YAlN2 (R3m), (11-20) surface, 3.4 Å film | DFT (PBE) | IP: 3.27 eV
rhombohedral ordered AlP0.5Sb0.5 (R3m), (11-20) facet, 8.3 Å film | PBE+D3 | IP: 5.10 eV
low cristobalite (SiO2), (001) facet, 5.2 Å film | DFT (LDA) | IP: 7.87 eV; vs observed: SiO2 (amorphous): ionisation energy 9.4 eV
monoclinic BiSbSeTe2 (C2/m), 2D slab, 2 layers | PBE+D4 | IP: 4.97 eV
trigonal ordered AlAs0.5Sb0.5 (P3m1), (11-20) facet, 6.3 Å film | hybrid DFT (HSE06) | IP: 5.56 eV
rhombohedral BiSbTe3 (R3m), 2D slab, 1 layer | HSE06@PBE (remark: doubtful) | IP: 5.31 eV
monoclinic CdSe2O5 (C2/c), (001) facet, 13.1 Å film | WC | IP: 6.57 eV
rhombohedral ZnGeN2 (R3m), (11-20) facet, 9.7 Å film | DFT (PBE) | IP: 5.36 eV
tetragonal gallium aluminum phosphide (Ga2AlP3) (I-4m2), (100) facet, 5.8 Å film | HSE06@PBE | IP: 5.96 eV
zinc-blende InP (F-43m), (110) surface, 6.2 Å film | PBE+D4 | IP: 5.32 eV; vs observed: ionisation energy 5.85 eV ((110) face, photoemission)
α-MgH2, (001) facet, 15.0 Å film | HSE06@PBE | IP: 6.18 eV
monoclinic InGaO3, (001) facet, 17.7 Å film | DFT (PBEsol) | IP: 6.53 eV